Simulation summary

Task: estimate the PBE result for tetragonal yttrium orthoniobate (space group #115) (remark: doubtful).
Answer: effective mass of electrons 0.65 m_0

Q: What does PBE give for tetragonal TiTa3Co8 (space group #115)?
A: The density of states within about 0.4 eV of the Fermi energy is 1.403 states/eV per atom, the near-E_F spin polarization is -12.44 % and the maximum atom-resolved spin moment is 0.370 μ_B.

Q: What does LDA give for AlB2N2P (space group Cm) (remark: without LO-TO splitting)?
A: The ω_max(Γ) is 1253 cm^-1.

Q: What does WC give for tetragonal cobaltous oxide (space group #131)?
A: The atomic volume is 9 Å^3/atom.
Measurements on CoO (Fm-3m) find a volume of 9.68 Å³/atom (diffraction).

Task: estimate the SevenNet-0+D3(BJ) (machine-learned potential) result for monoclinic YSc4InN6 (space group #8).
Answer: atomic volume 12 Å^3/atom

Task: estimate the PBEsol result for orthorhombic Hf2ZrO6 (space group #71) (at p = 9 GPa).
Answer: atomic volume 10 Å^3/atom

Task: estimate the r2SCAN+rVV10 result for trigonal PdNi6Cu2Sn3 (space group #164) (ε_biax = -4.5% in the (0001) plane, all other strains zero).
Answer: density of states within about 0.4 eV of the Fermi energy 0.471 states/eV per atom, strain energy E_s 82.09 meV atom⁻¹ and mean biaxial stress (tension positive) -25.29 GPa

Q: What does PBE give for monoclinic Pt3Ga2Sb2 (space group #12)?
A: The formation energy per atom is -0.5 eV atom⁻¹.

Task: estimate the PBE+D3(BJ) result for hexagonal VReS2Te2 (space group #187) ((0001) biaxial strain, ε = +2%).
Answer: unit-cell parameter a 3.326 Å, unit-cell edge length c 12.11 Å, density 7.964 g/cm^3, mean NN distance 2.546 Å, min. V–1NN distance 2.383 Å and maximum distance from V to its first-shell neighbors 2.383 Å

Task: estimate the PET-MAD-S 1.6 (machine-learned potential) result for trigonal Li5AgCl6 (space group #164) (ε = -4.5% along [1-100], all other strain components zero).
Answer: strain energy E_s 7.467 meV atom⁻¹ and axial stress under uniaxial loading (tensile positive) -3.184 GPa

Task: estimate the r2SCAN result for Ag5CuSn2 (space group Pm) (+1% uniaxial strain along [100]).
Answer: computed band gap 0.0 eV

Task: estimate the SevenNet-l3i5 (machine-learned potential) result for orthorhombic CdZnSnO4 (space group #51) (uniaxial strain ∥ [001]: +1.5%).
Answer: atomic volume 14 Å^3/atom

Q: What does r2SCAN give for rhombohedral Al4Zr2C5 (space group #166) ((0001) biaxial strain, ε = -1.5%)?
A: The unit-cell parameter a is 3.291 Å, the unit-cell edge length c is 41.25 Å, the density is 4.512 g/cm^3, the mean NN distance is 2.075 Å, the min. Al–1NN distance is 1.929 Å and the maximum distance from Al to its first-shell neighbors is 2.176 Å.

Task: estimate the MACE-MPA-0 (machine-learned potential) result for hexagonal titanium (space group #191) ((11-20) biaxial strain, ε = -0.8%).
Answer: strain energy E_s 1.483 meV atom⁻¹ and mean biaxial stress (tension positive) -1.744 GPa

Q: What does PBE give for a sheet of ruthenium tribromide?
A: The work function φ is 5.4 eV.

Q: What does PBEsol give for Ga2PAs (space group Pmn21) (-1% biaxial strain in the (001) plane) (remark: without LO-TO splitting)?
A: The ω_max(Γ) is 370 cm^-1.

Q: What does LDA+SOC give for zinc-blende cadmium monosulfide (space group #216) (at p = 2 GPa)?
A: The effective mass of electrons is 0.10 m_0.
As measured, CdS (P63mc) at ambient pressure has an electron mass of 0.2 m_e (300 K).

Task: estimate the PBEsol result for hexagonal TaCrN2 (space group #187).
Answer: formation energy per atom -0.9 eV atom⁻¹

Task: estimate the PBEsol result for rhombohedral perovskite potassium metaniobate (at p = 2 GPa) (remark: without LO-TO splitting).
Answer: ω_max(Γ) 565 cm^-1
Experiment gives KNbO3 (R3m) at ambient pressure a highest zone-centre phonon of 600 cm⁻¹ (A1(TO) frequency).

Task: estimate the MACE-MPA-0 (machine-learned potential) result for rhombohedral In2GaAlO6 (space group #146) (uniaxial strain ∥ [1-100]: -1.5%).
Answer: strain energy E_s 1.877 meV atom⁻¹ and axial stress under uniaxial loading (tensile positive) -3.658 GPa

Q: What does GLLB-SC give for orthorhombic tridymite (silicon(IV) oxide) (space group #20) (uniaxial strain ∥ [010]: +3%)?
A: The computed band gap is 9.9 eV.
As measured, unstrained SiO2 (quartz, P3121) has a band gap of 9.0 eV (approximate).

Q: What does PET-OMat-S (machine-learned potential) give for orthorhombic TiTaSiGe (space group #31)?
A: The formation energy per atom is -0.3 eV atom⁻¹.

Task: estimate the PBE result for SiGe (space group P3m1).
Answer: atomic volume 22 Å^3/atom

Q: What does rigid-ion Morse (force field) give for orthorhombic Si2GeO6 (space group #21) (uniaxial strain ∥ [100]: -0.8%)?
A: The atomic volume is 15 Å^3/atom.